Computed values

DFT-r2SCAN run on Ir3Sc4 (R-3, no. 148) finished: K0 = 154 GPa
G0W0 with the Bethe-Salpeter equation (from r2SCAN) run on F5GaMg (C2/c, no. 15) finished: calculated G0W0+BSE optical gap = 9.42 eV, lowest direct exciton energy (G0W0+BSE) = 9.42 eV, calculated exciton binding energy Eb accounted for in the optical band gap = 1.48 eV
DFT-r2SCAN run on Ge2SiSn (I-42d, no. 122) finished: average volume per atom = 24.6 Å³ per atom
r2SCAN+rVV10 run on INRaSr (R-3m, no. 166), (01-18) face finished: γ_surf = 0.35 J/m2
r2SCAN+U run on Cr3FeMn2O8 (R-3m, no. 166) finished: E_f = -2.21 eV/atom
LDA against the same mixture relaxed again run on MoPRh (Pnma, no. 62), compare: mixture finished: E(compound) − E(competing-phase mixture) in DFT-LDA = -22 meV atom⁻¹
DFT-r2SCAN run on Zr4Cr4Si7 (I4/mmm) finished: average volume per atom = 15.3 Å³ per atom
AFQMC on cohesion (with the RPA's size correction) run on antifluorite GeMg2 (Fm-3m, no. 225) finished: AFQMC cohesive energy = 2.74 eV/atom, correlation fraction of the cohesive energy (E_coh^corr/E_coh) = 44 %
DFT-HSE06 run on Ge4SSe3 (P-1, no. 2) finished: calculated electronic band gap = 1.45 eV; vs measured: GeS0.25Se0.75 (alloy, Pnma): band gap 1.27 eV (nanostructure, diffuse reflectance)
DFT-r2SCAN run on K2NiH5 (P4/mmm) finished: K0 = 25 GPa
DFT-r2SCAN run on anti-La2O3-type Mg3N2 finished: E_f = -0.79 eV/atom; vs measured: Mg3N2 (Ia-3): formation enthalpy -462 kJ/mol (298 K)
DFT-r2SCAN run on C7Th8 (Fm-3m, no. 225) finished: magnetization M = 0.00 μ_B/atom
DFT-HSE06 run on Cr2TiO5 (Cmcm) finished: calculated electronic band gap = 2.98 eV
DFT-r2SCAN run on AlLiSe2 (Pna21, no. 33) finished: average volume per atom = 23.3 Å³ per atom
DFT-r2SCAN run on AsFeMn2O6 (P21/c, no. 14) finished: largest atom-resolved magnetic moment = 4.09 μ_B, saturation magnetization = 0.59 T, energetic preference for ferromagnetism over the lowest-lying alternative ordering = -92.3 meV per magnetic atom
vdW-DF-cx run on As4SiTe7 (P-3m1, no. 164) finished: ρ = 6.32 g cm⁻³, energy above the lowest-energy combination of other phases = 33 meV atom⁻¹